| crystal | symmetry | case | functional | remark | result | measured |
|---|---|---|---|---|---|---|
| cubic CdF2 | - | - | PBEsol | - | theoretical smallest direct gap 3.375 eV | smallest direct gap = 8.7 eV |
| Hg4Pb2S3Se3 | P1, triclinic | +3% (001) biaxial strain, out-of-plane dimension fixed | evGW0@r²SCAN | - | theoretical smallest direct gap 2.110 eV | - |
| AlInO8W2 | P-3m1, trigonal | - | HSE12s | - | theoretical band gap 5.26 eV | - |
| CdPt2Sc | I-4m2, tetragonal | - | PBEsol | - | bulk modulus 165 GPa | - |
| BaPdF6 | Fm-3m | - | SevenNet-0 (machine-learned potential) | - | elastic constant C11 46.88 GPa; elastic constant C12 12.44 GPa; elastic constant C44 -4.54 GPa | - |
| AuCdGaLa | F-43m, cubic | - | SCAN | doubtful | mean Fermi velocity 9.076 10⁵ m/s | - |
| Cl4GaSeTa | C2, monoclinic | [100] axis strained uniaxially by -2% | rVV10 | - | volume 26.7 Å³ per atom | - |
| CoCuNiSn2 | P3m1, trigonal | - | r²SCAN | - | formation energy 0.01 eV per atom | - |
| As3Cu4Mg4P | I4mm, tetragonal | - | LDA | - | density of states within about 0.4 eV of the Fermi level 0.079 states/eV per atom | - |
| damiaoite (In2Pt) | - | biaxial ε_∥ = -2.4%, (111) plane | HSE06 | without LO-TO splitting | highest zone-center phonon frequency 149 cm⁻¹ | - |
| AsGa4P3 | P3m1, trigonal | biaxial ε_∥ = -0.5%, (11-20) plane | r²SCAN | - | energy relative to the unstrained cell 0.614 meV/atom; mean in-plane stress, positive in tension -0.950 GPa | - |
| TaIrTiAl | F-43m | - | r²SCAN | not the ground state; without LO-TO splitting | highest zone-center phonon frequency 318 cm⁻¹ | - |